| formula | symmetry | case | theory | remark | result | lab value |
|---|---|---|---|---|---|---|
| trigonal Ga3AsSb2 | P3m1, no. 156 | - | PBEsol | - | mean atomic volume 27 Å³/atom | - |
| trigonal Mg2HgZn3S6 | P3m1, no. 156 | - | r2SCAN | without LO-TO splitting | ω_max(Γ) 408 1/cm | - |
| tetragonal VTi3C2N2 | P4/mmm, no. 123 | - | LDA | - | mean density of states in a window of roughly ±0.2 eV centred on E_F 0.429 states/eV per atom | - |
| rhombohedral Nb2Cr3Mo | R-3m, no. 166 | - | PET-OMat-S (machine-learned potential) | without LO-TO splitting | ω_max(Γ) 377 1/cm | - |
| trigonal In2GaAl3P6 | P31m, no. 157 | - | r2SCAN+D3(BJ) | - | theoretical bandgap energy 1.9 eV | - |
| open-framework Si (Si24) | - | +3.38% shear strain between [010] and [001] | RS-DDH | - | theoretical bandgap energy 0.9 eV | unstrained Si (Cmcm): band gap 1.29 eV (powder, optical absorption edge) |
| zinc-blende BeSe | F-43m | -2.4% biaxial strain in the (111) plane | HSE06 | - | theoretical bandgap energy 3.3 eV | unstrained BeSe (adamantine, F-43m): band gap 4.3 eV (300 K) |
| monoclinic Cs2Al2P2S | C2/m, no. 12 | +2% biaxial strain in the (001) plane | HSE12s+SOC | - | mean atomic volume 29 Å³/atom | - |
| trigonal Mn3VSe8 | P-3m1, no. 164 | - | rVV10 | - | ν_VRH 0.294 | - |
| tetragonal ZnTl2Se4 | I-4, no. 82 | - | PBEsol | - | mean atomic volume 27 Å³/atom | - |
| rhombohedral NaLi2MoF6 | R-3, no. 148 | - | TASK | - | largest single-site spin moment (m_max) 2.713 Bohr magnetons | - |
| rhombohedral Pd5Sn | R32, no. 155 | - | MACE-MPA-0 (machine-learned potential) | - | wavenumber of the lowest-lying optical phonon at the Brillouin zone centre (negative if imaginary) 60.66 1/cm | - |
| rhombohedral Sr2TlInCl6 | R3, no. 146 | - | PBEsol | - | C33 19.45 GPa; C44 8.36 GPa; highest Γ-point phonon frequency of the simulation cell 227.6 1/cm; ν_VRH 0.367; polycrystalline longitudinal elastic wave velocity v_l 2.824 km s⁻¹; transverse acoustic velocity v_T in polycrystalline form 1.294 km s⁻¹ | - |
| MgTlO6I | P312 | at 16 GPa | PBEsol | - | mean atomic volume 11 Å³/atom | - |
| γ′-TiNi3 | - | - | PET-OMat-S (machine-learned potential) | - | ΔE_f -0.5 eV atom⁻¹ | TiNi3 (P63/mmc): formation enthalpy -140.3 kJ/mol |
| cubic NbRhPb | F-43m, no. 216 | - | LDA | - | mean atomic volume 20 Å³/atom | - |
| orthorhombic LaCuIn2Si | Imm2, no. 44 | - | HSE06 | - | mean atomic volume 22 Å³/atom | - |
| rhombohedral In3AlAs3N | R3m, no. 160 | - | HSE06 | - | theoretical bandgap energy 0.0 eV | - |
| Sc6WO12 | R-3 | - | PBEsol | - | ΔE_f -3.4 eV atom⁻¹ | formation enthalpy -6577.2 kJ/mol |
| hexagonal Mo2P3 | P-6m2, no. 187 | +2.25% biaxial strain in the (0001) plane | PET-MAD-S 1.6 (machine-learned potential) | - | mean atomic volume 16 Å³/atom | - |
| Pt | Fm-3m | +3% uniaxial strain along [001] | r2SCAN | - | resistivity–mean free path product in the basal plane 3.649 10⁻¹⁶ Ω m²; ρ_0λ along c 3.734 10⁻¹⁶ Ω m²; total energy per atom referenced to zero strain 5.926 meV/atom; uniaxial stress σ (positive in tension) 4.461 GPa | - |
| orthorhombic Sr2PtCuP2 | Amm2, no. 38 | - | SevenNet-0 (machine-learned potential) | - | mean atomic volume 22 Å³/atom | - |
| rhombohedral Y2OSeF2 | R-3m, no. 166 | - | r2SCAN | without LO-TO splitting | ω_max(Γ) 553 1/cm | - |
| trigonal Pd2AgSn2 | P-3m1, no. 164 | - | r2SCAN | - | mean atomic volume 20 Å³/atom | - |
| hexagonal ordered Cs0.5Rb0.5LuO2 | P-6m2, no. 187 | - | HISS | - | theoretical lowest direct bandgap 5.319 eV | - |
| tetragonal Hg2SiS4 | I-4, no. 82 | - | r2SCAN | - | m_e* 0.24 m_0 | - |
| rock-salt ScP | Fm-3m | - | PBEsol | - | B_0 104 GPa | - |
| orthorhombic ordered SnPTe0.5Se0.5 | Imm2, no. 44 | - | r2SCAN | - | mean atomic volume 26 Å³/atom | - |
| tetragonal ordered Cs0.5K0.5MgSb0.25As0.75 | I4mm, no. 107 | - | PBEsol | - | B_0 22 GPa | - |
| Pd4Sn | Cmmm | - | PET-OMat-S (machine-learned potential) | - | mean atomic volume 18 Å³/atom | - |
| monoclinic NiCuAl2 | Cm, no. 8 | - | SevenNet-0 (machine-learned potential) | - | G_VRH 31.32 GPa; E_VRH 87.25 GPa; ν_VRH 0.393; polycrystalline longitudinal elastic wave velocity v_l 5.576 km s⁻¹; transverse acoustic velocity v_T in polycrystalline form 2.342 km s⁻¹; elastic Debye temperature θ_D 337.0 K | - |
| rhombohedral Na4AgCl5 | R-3m, no. 166 | - | SevenNet-l3i5 (machine-learned potential) | - | ΔE_f -1.6 eV atom⁻¹ | - |